Simulation summary

Nd3TaO7 (C2221) by r2SCAN meta-GGA => main Raman peak position 368 1/cm, strongest Raman peak area as % of total spectral area 17, Raman efficiency (strongest line) 110 ×10⁻⁹ per cm per sr, spectrally integrated Raman efficiency (all bands) 660 ×10⁻⁹ per cm per sr, mean optical dielectric constant 4.34
NbAu2 (P6/mmm) by r2SCAN meta-GGA => main Raman peak position 171 1/cm
AlB2-type MgB2 (P6/mmm) by r2SCAN meta-GGA (remark: In frozen waves, with the same functional and other k-points, the mode nearest to the one at 526 cm⁻¹ lies at 547, so that frequency is doubtful) => main Raman peak position 526 1/cm
6H-perovskite Ba3CaSb2O9 by r2SCAN meta-GGA => main Raman peak position 765 1/cm, strongest Raman peak area as % of total spectral area 27, Raman efficiency (strongest line) 100 ×10⁻⁹ per cm per sr, spectrally integrated Raman efficiency (all bands) 380 ×10⁻⁹ per cm per sr, mean optical dielectric constant 3.61
Mg2CdZn2S5 (I-4m2) by r2SCAN meta-GGA => main Raman peak position 90 1/cm, strongest Raman peak area as % of total spectral area 59, Raman efficiency (strongest line) 87 ×10⁻⁹ per cm per sr, spectrally integrated Raman efficiency (all bands) 150 ×10⁻⁹ per cm per sr, mean optical dielectric constant 4.70
Sr4SbAsO (I4mm) by r2SCAN+rVV10 and r2SCAN => main Raman peak position 99 1/cm, strongest Raman peak area as % of total spectral area 53, Raman efficiency (strongest line) 280 ×10⁻⁹ per cm per sr, spectrally integrated Raman efficiency (all bands) 540 ×10⁻⁹ per cm per sr, mean optical dielectric constant 6.89
SnGe3O8 (Immm) by r2SCAN meta-GGA => main Raman peak position 682 1/cm, strongest Raman peak area as % of total spectral area 55, Raman efficiency (strongest line) 50 ×10⁻⁹ per cm per sr, spectrally integrated Raman efficiency (all bands) 91 ×10⁻⁹ per cm per sr, mean optical dielectric constant 4.09
GeTa2O6 (Cc) by r2SCAN meta-GGA => main Raman peak position 854 1/cm, strongest Raman peak area as % of total spectral area 11, Raman efficiency (strongest line) 310 ×10⁻⁹ per cm per sr, spectrally integrated Raman efficiency (all bands) 2800 ×10⁻⁹ per cm per sr, mean optical dielectric constant 5.27
Bi10O12(SeO4)3 (C2) by r2SCAN meta-GGA => main Raman peak position 822 1/cm, strongest Raman peak area as % of total spectral area 12, Raman efficiency (strongest line) 250 ×10⁻⁹ per cm per sr, spectrally integrated Raman efficiency (all bands) 2200 ×10⁻⁹ per cm per sr, mean optical dielectric constant 4.75
InAl2P3 (Cc) by r2SCAN meta-GGA => main Raman peak position 308 1/cm, strongest Raman peak area as % of total spectral area 31, Raman efficiency (strongest line) 520 ×10⁻⁹ per cm per sr, spectrally integrated Raman efficiency (all bands) 1700 ×10⁻⁹ per cm per sr, mean optical dielectric constant 8.02
W3MoSe6S2 (P3m1) by r2SCAN+rVV10 and r2SCAN => main Raman peak position 255 1/cm, strongest Raman peak area as % of total spectral area 40, Raman efficiency (strongest line) 1900 ×10⁻⁹ per cm per sr, spectrally integrated Raman efficiency (all bands) 4800 ×10⁻⁹ per cm per sr, mean optical dielectric constant 11.80
CaCO3-IIIb (P-1) by r2SCAN meta-GGA => main Raman peak position 1106 1/cm, strongest Raman peak area as % of total spectral area 22, Raman efficiency (strongest line) 33 ×10⁻⁹ per cm per sr, spectrally integrated Raman efficiency (all bands) 150 ×10⁻⁹ per cm per sr, mean optical dielectric constant 2.73 [expt.: CaCO3 (R-3c): electronic permittivity = 2.63 (in the basal plane, infrared reflectance)]
SrS3O9 (P21) by r2SCAN meta-GGA => main Raman peak position 1152 1/cm, strongest Raman peak area as % of total spectral area 14, Raman efficiency (strongest line) 59 ×10⁻⁹ per cm per sr, spectrally integrated Raman efficiency (all bands) 410 ×10⁻⁹ per cm per sr, mean optical dielectric constant 2.49
CaGeTe2 (Pm) by r2SCAN+rVV10 and r2SCAN => main Raman peak position 84 1/cm, strongest Raman peak area as % of total spectral area 59, Raman efficiency (strongest line) 210000 ×10⁻⁹ per cm per sr, spectrally integrated Raman efficiency (all bands) 350000 ×10⁻⁹ per cm per sr, mean optical dielectric constant 12.64
LaY3S6 (P21/m) by r2SCAN meta-GGA => main Raman peak position 267 1/cm, strongest Raman peak area as % of total spectral area 13, Raman efficiency (strongest line) 170 ×10⁻⁹ per cm per sr, spectrally integrated Raman efficiency (all bands) 1300 ×10⁻⁹ per cm per sr, mean optical dielectric constant 6.19
HgP2 (R3m) by r2SCAN+rVV10 and r2SCAN => main Raman peak position 435 1/cm, strongest Raman peak area as % of total spectral area 37, Raman efficiency (strongest line) 11000 ×10⁻⁹ per cm per sr, spectrally integrated Raman efficiency (all bands) 31000 ×10⁻⁹ per cm per sr, mean optical dielectric constant 16.78
Sb2O(SO4)2 (P41212) by r2SCAN meta-GGA => main Raman peak position 77 1/cm, strongest Raman peak area as % of total spectral area 10, Raman efficiency (strongest line) 110 ×10⁻⁹ per cm per sr, spectrally integrated Raman efficiency (all bands) 1100 ×10⁻⁹ per cm per sr, mean optical dielectric constant 3.19
double perovskite Sr2InSbO6 by r2SCAN meta-GGA => main Raman peak position 740 1/cm, strongest Raman peak area as % of total spectral area 43, Raman efficiency (strongest line) 110 ×10⁻⁹ per cm per sr, spectrally integrated Raman efficiency (all bands) 250 ×10⁻⁹ per cm per sr, mean optical dielectric constant 3.94
BaSi4O9 (P321) by r2SCAN meta-GGA => main Raman peak position 593 1/cm, strongest Raman peak area as % of total spectral area 13, Raman efficiency (strongest line) 11 ×10⁻⁹ per cm per sr, spectrally integrated Raman efficiency (all bands) 90 ×10⁻⁹ per cm per sr, mean optical dielectric constant 2.86
BaYCuSe3 (Cmcm) by r2SCAN+rVV10 and r2SCAN => main Raman peak position 57 1/cm, strongest Raman peak area as % of total spectral area 22, Raman efficiency (strongest line) 220 ×10⁻⁹ per cm per sr, spectrally integrated Raman efficiency (all bands) 1000 ×10⁻⁹ per cm per sr, mean optical dielectric constant 6.76
BiGaO2S (P4mm) by r2SCAN meta-GGA => main Raman peak position 167 1/cm, strongest Raman peak area as % of total spectral area 31, Raman efficiency (strongest line) 750 ×10⁻⁹ per cm per sr, spectrally integrated Raman efficiency (all bands) 2400 ×10⁻⁹ per cm per sr, mean optical dielectric constant 6.43
PbS (Cmcm) by r2SCAN+rVV10 and r2SCAN => main Raman peak position 218 1/cm, strongest Raman peak area as % of total spectral area 79, Raman efficiency (strongest line) 22000 ×10⁻⁹ per cm per sr, spectrally integrated Raman efficiency (all bands) 28000 ×10⁻⁹ per cm per sr, mean optical dielectric constant 12.09 [expt.: PbS (phase not stated): electronic permittivity = 17.2 (optical frequency)]
boron subarsenide (B6As) by r2SCAN meta-GGA => main Raman peak position 307 1/cm, strongest Raman peak area as % of total spectral area 33, Raman efficiency (strongest line) 540 ×10⁻⁹ per cm per sr, spectrally integrated Raman efficiency (all bands) 1700 ×10⁻⁹ per cm per sr, mean optical dielectric constant 7.40
Sr2InNbO6 (P21/c) by r2SCAN meta-GGA => main Raman peak position 253 1/cm, strongest Raman peak area as % of total spectral area 16, Raman efficiency (strongest line) 45 ×10⁻⁹ per cm per sr, spectrally integrated Raman efficiency (all bands) 270 ×10⁻⁹ per cm per sr, mean optical dielectric constant 4.33
Ba2TiSi2O8 (P4bm) by r2SCAN meta-GGA => main Raman peak position 865 1/cm, strongest Raman peak area as % of total spectral area 20, Raman efficiency (strongest line) 65 ×10⁻⁹ per cm per sr, spectrally integrated Raman efficiency (all bands) 320 ×10⁻⁹ per cm per sr, mean optical dielectric constant 3.16
Rb2ThF6 (P-62m) by r2SCAN meta-GGA => main Raman peak position 442 1/cm, strongest Raman peak area as % of total spectral area 31, Raman efficiency (strongest line) 15 ×10⁻⁹ per cm per sr, spectrally integrated Raman efficiency (all bands) 49 ×10⁻⁹ per cm per sr, mean optical dielectric constant 2.29
Sr3Sc2O6 (I4/mmm) by r2SCAN meta-GGA => main Raman peak position 681 1/cm, strongest Raman peak area as % of total spectral area 25, Raman efficiency (strongest line) 87 ×10⁻⁹ per cm per sr, spectrally integrated Raman efficiency (all bands) 350 ×10⁻⁹ per cm per sr, mean optical dielectric constant 3.74
Ba3Sn2 (P43212) by r2SCAN meta-GGA => main Raman peak position 82 1/cm, strongest Raman peak area as % of total spectral area 27, Raman efficiency (strongest line) 32000 ×10⁻⁹ per cm per sr, spectrally integrated Raman efficiency (all bands) 120000 ×10⁻⁹ per cm per sr, mean optical dielectric constant 18.80
AlNbO4 (Pnc2) by r2SCAN meta-GGA => main Raman peak position 764 1/cm, strongest Raman peak area as % of total spectral area 29, Raman efficiency (strongest line) 320 ×10⁻⁹ per cm per sr, spectrally integrated Raman efficiency (all bands) 1100 ×10⁻⁹ per cm per sr, mean optical dielectric constant 4.68
WC-type NbN by r2SCAN meta-GGA => main Raman peak position 520 1/cm
InTeI (P21/c) by r2SCAN+rVV10 and r2SCAN => main Raman peak position 118 1/cm, strongest Raman peak area as % of total spectral area 63, Raman efficiency (strongest line) 7000 ×10⁻⁹ per cm per sr, spectrally integrated Raman efficiency (all bands) 11000 ×10⁻⁹ per cm per sr, mean optical dielectric constant 6.27
BaSr4O5 (C2/m) by r2SCAN meta-GGA => main Raman peak position 411 1/cm, strongest Raman peak area as % of total spectral area 38, Raman efficiency (strongest line) 6.0 ×10⁻⁹ per cm per sr, spectrally integrated Raman efficiency (all bands) 16 ×10⁻⁹ per cm per sr, mean optical dielectric constant 3.61